## triclinic HfLi4Lu7NO23Ta4 in No. 1
r2SCAN results
bulk modulus K: 146 GPa

## tetragonal cobalt titanium nitride CoTiN in No. 129
PBEsol results
bulk modulus K: 253 GPa

## triclinic Y-Pd-Au compound YPd4Au7 in No. 2
r2SCAN results
bulk modulus K: 147 GPa

## monoclinic Ni-Pd compound Ni4Pd in No. 8
r2SCAN+rVV10 results
bulk modulus K: 215 GPa

## K4PbO3(O2) in P-1
r2SCAN results
bulk modulus K: 33 GPa

## hexagonal scandium magnesium cobalt boride Sc10Mg2Co7B16 in No. 191
r2SCAN results
bulk modulus K: 157 GPa

## Nb4S5 in R3m
r2SCAN+rVV10 results
bulk modulus K: 91 GPa

## Ni-diopside (CaNiO6Si2)
r2SCAN+U results
bulk modulus K: 125 GPa
experimental value: bulk modulus = 124 GPa (single crystal, single-crystal X-ray P-V data to 7.76 GPa)

## tetragonal chromium niobium oxide CrNb11O12 in No. 139
r2SCAN results
bulk modulus K: 252 GPa

## cubic Y-Fe-Co compound YFeCo4 in No. 216
r2SCAN results
bulk modulus K: 148 GPa

## tetragonal manganese iron hydride MnFeH2 in No. 123
PBEsol results
bulk modulus K: 242 GPa

## MnO in I-4m2
r2SCAN+U results
bulk modulus K: 117 GPa
experimental value: MnO (rock salt, Fm-3m): bulk modulus = 149.22 GPa (280 K, isothermal, pulse ultrasonics)

## Co3Ni4 in I4/mmm
r2SCAN results
bulk modulus K: 222 GPa

## Li3CoFeS4 in Cm
r2SCAN results
bulk modulus K: 45 GPa

## cubic tungsten manganese carbide W3Mn3C in No. 227
r2SCAN results
bulk modulus K: 206 GPa

## monoclinic AlB3CoHO8 in No. 11
r2SCAN results
bulk modulus K: 234 GPa